With DFT (r2SCAN), we obtain for Y2RbCsSe4 (space group P-6m2) a V/N of 31.6 A^3/atom. Calculations on AlGaAs2 (space group C2/m) with DFT (PBEsol) yield a V/N of 23.3 A^3/atom. Calculations on bcc In with DFT-LDA yield a V/N of 25.3 A^3/atom. In the lab, In (I4/mmm) shows a volume of 26.02 Å³/atom (diffraction). Calculations on Fe6Co2NiPd3 (space group C2/m) with DFT (r2SCAN) (remark: doubtful: it relaxed to a cell whose proportions differ from the given one's by over 8%) yield a V/N of 12.7 A^3/atom. With DFT (r2SCAN), we obtain for Be4Te3Se (space group Amm2) a V/N of 22.3 A^3/atom. Calculations on TaIr2Ga (space group I4/mmm) with DFT (r2SCAN) yield a V/N of 15.0 A^3/atom. Calculations on CoAs2 (space group P2_1/c) with DFT (PBEsol) yield a V/N of 15.0 A^3/atom. Experiment gives CoAs2 (P21/c) a volume of 15.42 Å³/atom (diffraction). With DFT (r2SCAN), we obtain for Al4N3P (space group P-43m) (+2.25% biaxial strain in the (001) plane) a V/N of 12.8 A^3/atom. With DFT (PBEsol), we obtain for Ta10MoW (space group C2/m) (+1.5% biaxial strain in the (001) plane) a V/N of 17.4 A^3/atom. With DFT (PBEsol), we obtain for Cu3InY2O6 (space group C2/m) (at 12 GPa) a V/N of 13.5 A^3/atom. With DFT (r2SCAN), we obtain for Ru3TiB (space group Pm-3m) a V/N of 13.1 A^3/atom. With DFT (r2SCAN), we obtain for In2AgNaS4 (space group I-4) a V/N of 25.6 A^3/atom.